DFT results

AgCuPO<sub>4</sub> (P-1, #2) by r²SCAN+rVV10 -> volume 12.3 Å³/atom; vs experiment: AgCuPO4 (P21/c): volume 11.65 Å³/atom (293 K, diffraction)
ordered W<sub>0.875</sub>Mo<sub>0.125</sub> (Im-3m, #229) by r²SCAN -> tensile strain at the peak stress 12 %, ideal tensile strength along a cube axis 31.6 GPa
Er(OH)Se (P3m1) by r²SCAN+rVV10 -> volume 14.2 Å³/atom
YPt4In (C2/m) by r²SCAN -> energy of formation -0.83 eV/atom
Ta<sub>2</sub>MoC<sub>2</sub> (P4/nmm, #129) by r²SCAN -> volume 12.1 Å³/atom
NiMoN<sub>2</sub> (Amm2, #38) by r²SCAN (remark: the magnetic order is undecided) -> largest atomic moment 0.05 μB, magnetisation 0.02 T, size of the spin polarisation at Fermi level 12 %, lead of parallel spins over the best other order 0.0 meV per magnetic atom
LiCaNdF<sub>6</sub> (10-10) (P3, #143) by r²SCAN -> surface energy 0.69 J/m2
V<sub>8</sub>WGe (R-3m, #166) by r²SCAN -> density 8.04 g/cm³, energy above competing phases 31 meV/atom, cohesive energy 5.07 eV/atom, states at Fermi level 0.90 per eV per atom
Zn<sub>2</sub>Co<sub>3</sub>IrS<sub>8</sub> (10-14) (R-3m, #166), no spin by r²SCAN (remark: may be polar) -> surface energy 1.13 J/m2
Sr6TiRu3VO18 (R3) by r²SCAN -> largest atomic moment 1.44 μB, magnetisation 0.00 T, lead of parallel spins over the best other order -59.8 meV per magnetic atom
Lu<sub>2</sub>RuB<sub>6</sub> (Pbam, #55) by r²SCAN -> net moment 0.00 μB/atom
Sr3Lu(BO3)3 (R-3) by HSE -> net moment 0.00 μB/atom